Calculated properties

MnFe in P-6m2, P-6m2 order with 64% unlike pairs
functional: rev-vdW-DF2
magnetic moment per atom: 2.97 Bohr magnetons per atom

Mn-Pd-Ga compound MnPd$_{2}$Ga in Fm-3m, cubic
functional: r2SCAN meta-GGA
magnetic moment per atom: 1.09 Bohr magnetons per atom

CdMnOS in Pmmn, orthorhombic, FM configuration
functional: HSE06 hybrid DFT
magnetic moment per atom: 1.19 Bohr magnetons per atom

Ni-Ti compound NiTi in P31m, trigonal, at p = 2 GPa
functional: r2SCAN meta-GGA
magnetic moment per atom: 0.19 Bohr magnetons per atom

ZrNbVN3 in Imm2, -1.6% biaxial strain in the (001) plane
functional: DFT (PBEsol)
magnetic moment per atom: 0.04 Bohr magnetons per atom

Co-Cu compound CoCu$_{8}$ in I4/mmm, tetragonal
functional: HISS
magnetic moment per atom: 0.21 Bohr magnetons per atom

Co-Sn compound Co$_{7}$Sn in Fm-3m, cubic
functional: r2SCAN meta-GGA
magnetic moment per atom: 1.46 Bohr magnetons per atom

Mn$_{3}$Si (manganese silicide) in P6$_{3}$/mmc, hexagonal
functional: HSE06 hybrid DFT
remark: not the ground state
magnetic moment per atom: 2.38 Bohr magnetons per atom

CrPdP (chromium palladium phosphide) in P-62m, hexagonal, FM configuration
functional: r2SCAN meta-GGA
magnetic moment per atom: 1.06 Bohr magnetons per atom

PtPd3Fe4 in I4/mmm, spins alternating (001) planes
functional: r2SCAN meta-GGA
magnetic moment per atom: 0.00 Bohr magnetons per atom

Fe-Pt compound Fe$_{2}$Pt in P-3m1, trigonal
functional: DFT (PBEsol)
magnetic moment per atom: 2.03 Bohr magnetons per atom

SmTeF in P4/nmm
functional: vdW-DF2
magnetic moment per atom: 1.76 Bohr magnetons per atom

Ta-Rh-Co-Zn compound TaRhCoZn in F-43m, cubic, biaxial ε$_{∥}$ = +2.4%, (110) plane
functional: DFT (PBEsol)
magnetic moment per atom: 0.12 Bohr magnetons per atom

Rb₂UBr₆ in Fm3̄m, No. 225
functional: LDA+U
magnetic moment per atom: 0.22 Bohr magnetons per atom

MnNi5Ag6 in Immm
functional: r2SCAN meta-GGA
magnetic moment per atom: 0.53 Bohr magnetons per atom

Mn6GaGe in P-6m2
functional: r2SCAN+rVV10
magnetic moment per atom: 2.55 Bohr magnetons per atom

SnVMoS$_{6}$ (tin vanadium molybdenum sulfide) in P3m1, trigonal, at p = 4 GPa
functional: HSE06 hybrid DFT
magnetic moment per atom: 0.12 Bohr magnetons per atom

Ru-Mn-Al compound RuMn$_{2}$Al$_{3}$ in P4/mmm, tetragonal
functional: DFT-LDA
magnetic moment per atom: 0.66 Bohr magnetons per atom

AgInMnTe$_{2}$ (silver indium manganese telluride) in I-4m2, tetragonal
functional: DFT (PBEsol)
magnetic moment per atom: 0.00 Bohr magnetons per atom

Fe-Co-Pd compound Fe$_{2}$Co$_{3}$Pd$_{2}$ in C2/m, monoclinic
functional: HSE12s
magnetic moment per atom: 1.88 Bohr magnetons per atom

Fe-Pt-Ni compound FePt$_{6}$Ni in P4/mmm, tetragonal, biaxial ε$_{∥}$ = +4.5%, (001) plane
functional: DFT (PBEsol)
magnetic moment per atom: 0.15 Bohr magnetons per atom

MnPtSe$_{3}$S in Pm, monoclinic, FM configuration
functional: optB86b-vdW
magnetic moment per atom: 0.46 Bohr magnetons per atom

BaSrCo2O6 in P4/mmm, started as P4/mmm
functional: DFT (PBEsol)
magnetic moment per atom: 0.52 Bohr magnetons per atom

MoAg2 in Immm
functional: DFT (PBEsol)
remark: doubtful
magnetic moment per atom: 0.29 Bohr magnetons per atom

V$_{2}$SnPt$_{2}$Te$_{10}$ (vanadium tin platinum telluride) in Cm, monoclinic
functional: rVV10
magnetic moment per atom: 0.21 Bohr magnetons per atom

V-In compound VIn$_{4}$ in Im-3m, cubic
functional: SCAN
magnetic moment per atom: 0.20 Bohr magnetons per atom

Ni-Co-Al compound Ni$_{3}$Co$_{4}$Al in P4/mmm, tetragonal, using the Ti$_{3}$Co$_{4}$Al cell parameters
functional: LDA (VWN)
magnetic moment per atom: 0.96 Bohr magnetons per atom

ilmenite NiTiO$_{3}$ in R-3, rhombohedral, R-3 atomic arrangement with 25% mixed pairs
functional: HSE06 hybrid DFT
magnetic moment per atom: 0.40 Bohr magnetons per atom
measured: NiTiO3 (R-3): saturation moment per atom 0.446 μB (in a saturating field, 1.5 K, pulsed-field magnetisation)

Ru-Co compound Ru$_{3}$Co in Imm2, orthorhombic
functional: DFT-LDA
magnetic moment per atom: 0.07 Bohr magnetons per atom

Ti$_{2}$FeAuCo$_{2}$Al$_{2}$ in P-4m2, tetragonal, biaxial ε$_{∥}$ = +1.5%, (001) plane
functional: DFT (PBEsol)
magnetic moment per atom: 0.00 Bohr magnetons per atom

SrMnZn3 in Pm-3m
functional: HSE06 hybrid DFT
remark: not the ground state
magnetic moment per atom: 0.00 Bohr magnetons per atom

AlB2-type PuB$_{2}$, uniaxial strain ∥ [0001]: +3%
functional: PBEsol+SOC
remark: not the ground state
magnetic moment per atom: 1.04 Bohr magnetons per atom